Calculated properties

formula & space group & case & functional & remark & result & observed \\
\hline
AlPO4 & P2_1 & - & SevenNet-l3i5 (machine-learned potential) & - & volume 16.4 Å³ per atom & AlPO4 (P3121): volume = 12.89 Å³/atom (diffraction) \\
SnSi2CGe2 & Imm2 & - & PBEsol & - & lattice constant a 3.622 Å; lattice constant b 3.845 Å; lattice constant c 16.48 Å; density 4.808 g/cm³; mean distance to the nearest neighbour 2.231 Å; shortest distance between two atoms 2.033 Å & - \\
CoCu3 intermetallic & R-3m & (11-20) surface, 6.2 Å thick film & PBEsol & - & magnetic moment 0.42 μB per atom & - \\
hexagonal FeGe & P6/mmm & (10-10) surface, 7.2 Å film & PBE & - & work function 4.49 eV & - \\
BAlNP & Pmc2_1 & - & HSE06@PBE & - & theoretical band gap 1.58 eV & - \\
PtCu intermetallic & - & (11-20) thin film, thickness ≈ 10 Å, indexed as {110} in the underlying cubic cell, Ag substituted for the outermost Cu & AM05 & - & density of states within about 0.2 eV of the Fermi level 0.539 states/eV per atom & - \\
θ-Al2Cu(101) surface & - & 5.6 Å thick film & optB88-vdW & - & density of states within about 0.2 eV of the Fermi level 0.339 states/eV per atom & - \\
TiMg intermetallic & Pm-3m & (110) surface, 7.1 Å thick film & PW91 & - & work function 4.16 eV & - \\
molybdenum nitride MoN & P6_3/mmc & neutral C_i defect, 32-atom supercell at -1% equibiaxial strain parallel to (0001), Mo-rich growth conditions & PET-MAD-S 1.6 (machine-learned potential) & - & formation energy 2.62 eV & - \\
graphite (C) & P6_3/mmc & neutral V_C defect (site 2 of 2), 36-atom supercell, elemental reference states & SCC-DFTB+LJ (tight binding) & doubtful: it includes the strain energy of another functional's geometry & formation energy 8.12 eV & - \\
scandium tantalum oxide ScTaO4 & C2/c & (010) surface, 5.4 Å thick film & r2SCAN & - & ionization energy 6.66 eV & - \\
Sr2TiRuO6 & P4/mmm & - & SevenNet-l3i5 (machine-learned potential) & - & volume 12.4 Å³ per atom & - \\
WMoS2Se2 & Cm & two-dimensional crystal, layer count 2 & PBE+D3(BJ) & doubtful & electron effective mass 0.60 electron masses & - \\
Zn4SnSiO8 & I-4 & Ga_Zn defect, 1 in every 8 substituted & MACE-MPA-0+D3(BJ) (machine-learned potential) & - & substitution energy -0.47 eV & - \\
Cu3Sn intermetallic & P6_3/mmc & - & r2SCAN+SOC & doubtful: it includes the strain energy of another functional's geometry & formation energy 0.03 eV per atom & Cu3Sn (ε): formation enthalpy = -31 kJ/mol (298 K) \\
hexagonal TaSi2(0001) surface & - & 8.8 Å thick film & PBEsol & - & work function 4.53 eV & TaSi2 (P6222): work function = 4.71 eV (298 K) \\
WC-type MoP(11-20) surface & - & 4.9 Å thick film & PBEsol & - & density of states within about 0.2 eV of the Fermi level 0.399 states/eV per atom & - \\
niobium tin sulfide NbSnS2 & P6_3/mmc & P_S defect, 1 in every 16 substituted & r2SCAN & - & substitution energy 1.49 eV & - \\
rock-salt CaTe & Fm-3m & S_Te defect, 1 in every 16 substituted & PBE & - & substitution energy -0.61 eV & - \\
ordered TiTe0.25S0.75 & P-6m2 & - & PBE & - & formation energy -1.18 eV per atom & - \\
Bi2Se2Te & - & neutral Te vacancy in a sheet, 35-atom cell & PBEsol & - & ionization energy 5.23 eV & - \\
Ga2AuBi3 intermetallic & P6/mmm & (11-20) surface, 8.2 Å thick film & PBEsol & doubtful & density of states within about 0.2 eV of the Fermi level 0.401 states/eV per atom & - \\
tantalum niobium nitride Ta5NbN3 & Cm & - & PET-OMAD-S (machine-learned potential) & - & formation energy -1.08 eV per atom & - \\
Mo4S3Se4Te & Pm & As substituting for Se (site 4 of 4), 1 in 8 & r2SCAN+rVV10 & doubtful: it includes the strain energy of another functional's geometry & substitution energy 1.48 eV & - \\
Y2ClF & R3m & - & LDA & - & density of states within about 0.2 eV of the Fermi level 1.722 states/eV per atom; mean Fermi velocity 1.230 10⁵ m/s & - \\
Hf2RuNi & P4/mmm & - & PBE & - & density of states within about 0.2 eV of the Fermi level 0.705 states/eV per atom; mean Fermi velocity 4.148 10⁵ m/s & - \\
Ti2NbN3 & I4/mmm & Mo substituting for Nb, 1 in 5 & PBE & - & density of states within about 0.4 eV of the Fermi level 0.427 states/eV per atom & - \\
2H-WSSe & P63mc & sheet, 2 layers & LDA & - & hole mass (harmonic mean over directions) 1.070 m_e & - \\
PtCu2 intermetallic & Immm & (110) surface, 10.9 Å thick film & r2SCAN & doubtful: it includes the strain energy of another functional's geometry & surface energy 1.54 J/m² & - \\
BiSbSeTe2 & - & two-dimensional crystal & HSE06 & - & ionization energy 5.50 eV & - \\
Sn4SiGe3 & P3m1 & under +3% of biaxial strain in the (0001) plane (on the ordered crystal's own axes) & PBEsol & - & density of states within about 0.4 eV of the Fermi level 0.140 states/eV per atom & - \\
NaCl-type YSe(001) surface & - & 11.4 Å thick film & PBEsol & - & theoretical band gap 0.00 eV & bulk YSe (Fm-3m): band gap = 0 eV (a metal, no gap) \\